HfRh3 (Pm-3m) by DFT (PBEsol) -> N(E) within ~0.2 eV of EF 0.864 states/eV per atom, mean Fermi velocity ⟨vF⟩ 4.361 10⁵ m/s, unscreened plasma energy averaged over polarisation directions 6.083 eV, ⟨ρλ⟩ (orientational average) 7.062 10⁻¹⁶ Ω m²
α-quartz SiO₂, (0001)-plane biaxial strain: -2.4% by non-SCC DFTB (tight binding) -> energy difference ΔE with respect to the unstrained lattice 3.604 meV/atom, average in-plane normal stress (+ tensile, − compressive) -2.050 GPa
Li (Im-3m), -1.6% biaxial strain in the (001) plane by DFT-LDA -> cell volume per atom 18.8 Å^3/atom [expt.: unstrained Li (Im-3m): volume 21.61 Å³/atom (293 K, diffraction)]
AlCuTi₂ (P4/mmm) by DFT (PBEsol) -> ⟨ρλ⟩ (orientational average) 11.81 10⁻¹⁶ Ω m², ρλ perpendicular to the c-axis 9.653 10⁻¹⁶ Ω m², ρ0λ along c 21.33 10⁻¹⁶ Ω m², ν (Hill average) 0.289, aggregate compressional wave velocity VP 6.420 km s⁻¹, polycrystalline transverse sound velocity 3.498 km s⁻¹
ordered K₁.₇₅Na₀.₂₅O (P4̄3m) by PET-OMAD-S (machine-learned potential) -> cell volume per atom 20.4 Å^3/atom
Al₃CuPt (P3m1) by DFT (PBEsol) -> cell volume per atom 15.3 Å^3/atom
RuTi₂C (P6₃/mmc) by AM05 -> N(E) within ~0.2 eV of EF 0.685 states/eV per atom
SbAuPdSn (P3m1) by r2SCAN meta-GGA -> ⟨ρλ⟩ (orientational average) 12.00 10⁻¹⁶ Ω m², ρλ perpendicular to the c-axis 10.66 10⁻¹⁶ Ω m², ρ0λ along c 16.02 10⁻¹⁶ Ω m², ν (Hill average) 0.367, aggregate compressional wave velocity VP 3.652 km s⁻¹, polycrystalline transverse sound velocity 1.672 km s⁻¹